Simulation summary

MVS gives CdCu$_2$S$_3$SiTe in Cm, No. 8 a theoretical widest gap in the density of states around E$_F$ of 1.465 eV and a theoretical energy gap between occupied and unoccupied states of 1.465 eV.

hybrid DFT (HSE06) gives a neutral oxygen vacancy (4-fold site) in CaO$_5$Sn$_2$ in Cmcm, No. 63 (48-atom simulation cell) a theoretical widest gap in the density of states around E$_F$ of 1.645 eV and a theoretical energy gap between occupied and unoccupied states of 1.331 eV.

mBJ gives a chlorine-on-oxygen substitution (3-fold site) in BiNa$_2$O$_4$Sb in C2, No. 5 (on 1 of 16 sublattice sites) a theoretical widest gap in the density of states around E$_F$ of 1.845 eV and a theoretical energy gap between occupied and unoccupied states of 0.000 eV.

hybrid DFT (HSE06) predicts that AgLa$_3$Se$_7$Sn in P6$_3$, No. 173 has a theoretical widest gap in the density of states around E$_F$ of 2.108 eV and a theoretical energy gap between occupied and unoccupied states of 2.108 eV.

In experiments on undoped ZnS (zinc blende, F-43m), the band gap is 3.7 eV. hybrid DFT (HSE06) predicts that Mn substituting for Zn in zinc-blende ZnS in F-43m (1 in 16) has a theoretical widest gap in the density of states around E$_F$ of 3.118 eV, a theoretical energy gap between occupied and unoccupied states of 3.118 eV, a total spin moment per cell of 5 Bohr magnetons and a largest local spin magnetic moment μ$_{spin}$ of 4.451 Bohr magnetons.

RS-DDH predicts that a lanthanum-on-scandium substitution (site 2 of 4) in O$_9$Sc$_4$Sr$_3$ in R3, No. 146 (on 1 of 8 sublattice sites) has a theoretical widest gap in the density of states around E$_F$ of 5.719 eV and a theoretical energy gap between occupied and unoccupied states of 5.719 eV.

hybrid DFT (HSE06) predicts that an indium-on-yttrium substitution in N$_3$ScY$_2$ in P-3m1, No. 164 (on 1 of 18 sublattice sites) has a theoretical widest gap in the density of states around E$_F$ of 1.138 eV and a theoretical energy gap between occupied and unoccupied states of 1.138 eV.

Measurements on undoped Hf3N4 (I-43d) find a band gap of 1.8 eV (at an unstated temperature, by x-ray absorption and emission). r2SCAN+rVV10 predicts that a platinum-on-hafnium substitution in c-hafnium(IV) nitride (on 1 of 12 sublattice sites) has a theoretical widest gap in the density of states around E$_F$ of 0.759 eV and a theoretical energy gap between occupied and unoccupied states of 0.759 eV.